We ran HISS+SOC on W4AlC2As in P-6m2 and found that its DOS within ~0.2 eV of EF is 0.468 states/eV per atom.
We ran GGA-PBEsol on TaSi2 in Cmcm and found that its DOS within ~0.2 eV of EF is 0.424 states/eV per atom, its ħω_p (directional average) is 4.675 eV and its direction-averaged resistivity scaling figure of merit (ρ0λ) is 12.77 10⁻¹⁶ Ω m². Measurements on TaSi2 (P6222) find a plasma energy of 2.7 eV (optical).
We ran AM05 on AgCoZnGa in F-43m, cubic and found that its DOS within ~0.2 eV of EF is 0.624 states/eV per atom, its mean Fermi speed is 4.947 10⁵ m/s, its spin polarization ratio near the Fermi energy is -20.91 % and its max. atomic spin moment ms is 0.463 Bohr magnetons.
We ran HISS+SOC on TiVTa6 in P4/mmm and found that its DOS within ~0.2 eV of EF is 1.148 states/eV per atom.
We ran HSE on Sc3CoPd2 in P4/mmm, tetragonal and found that its DOS within ~0.2 eV of EF is 0.406 states/eV per atom, its spin polarization ratio near the Fermi energy is 14.60 % and its max. atomic spin moment ms is 1.729 Bohr magnetons.
We ran r²SCAN on YTiPt4Al2 in P-6m2, hexagonal (constrained to the YScPt4Al2 lattice) and found that its DOS within ~0.2 eV of EF is 0.618 states/eV per atom.
We ran HSE on In5N2As3 in R3m, rhombohedral (3 GPa) and found that its DOS within ~0.2 eV of EF is 0.068 states/eV per atom.
When TaNiP in P-6m2 (on the lattice of HfNiP) is calculated with GGA-PBEsol, the DOS within ~0.2 eV of EF is 0.180 states/eV per atom, the mean Fermi speed is 3.449 10⁵ m/s, the max. atomic spin moment ms is 0.000 Bohr magnetons, the ħω_p (directional average) is 1.703 eV, the ωp ∥ c is 1.749 eV and the direction-averaged resistivity scaling figure of merit (ρ0λ) is 59.46 10⁻¹⁶ Ω m².
When YCo2SiP in I4mm, tetragonal is calculated with GGA-PBEsol, the DOS within ~0.2 eV of EF is 0.721 states/eV per atom, the spin polarization ratio near the Fermi energy is 23.53 % and the max. atomic spin moment ms is 0.246 Bohr magnetons.
When gamma′-Ni3Al in Pm-3m (+2% uniaxial strain along [001], other dimensions held) is calculated with GGA-PBEsol, the DOS within ~0.2 eV of EF is 0.908 states/eV per atom, the mean Fermi speed is 2.355 10⁵ m/s, the spin polarization ratio near the Fermi energy is -40.24 %, the max. atomic spin moment ms is 0.259 Bohr magnetons, the energy difference ΔE with respect to the unstrained lattice is 3.616 meV atom⁻¹ and the axial stress under uniaxial loading (tensile positive) is 5.222 GPa. Experimentally, unstrained Ni3Al (cubic Cu3Au type (L1_2), Pm-3m) has an ordered moment of 0.075 μB (for Ni, magnetisation).
We ran OFR2 on AuInSb2 in Pmm2, orthorhombic and found that its DOS within ~0.2 eV of EF is 0.459 states/eV per atom and its mean Fermi speed is 8.175 10⁵ m/s.
When FeAu7 in Fm-3m is calculated with r2SCAN+rVV10 (remark: not the ground state), the DOS within ~0.2 eV of EF is 0.854 states/eV per atom, the spin polarization ratio near the Fermi energy is -66.67 % and the max. atomic spin moment ms is 3.329 Bohr magnetons.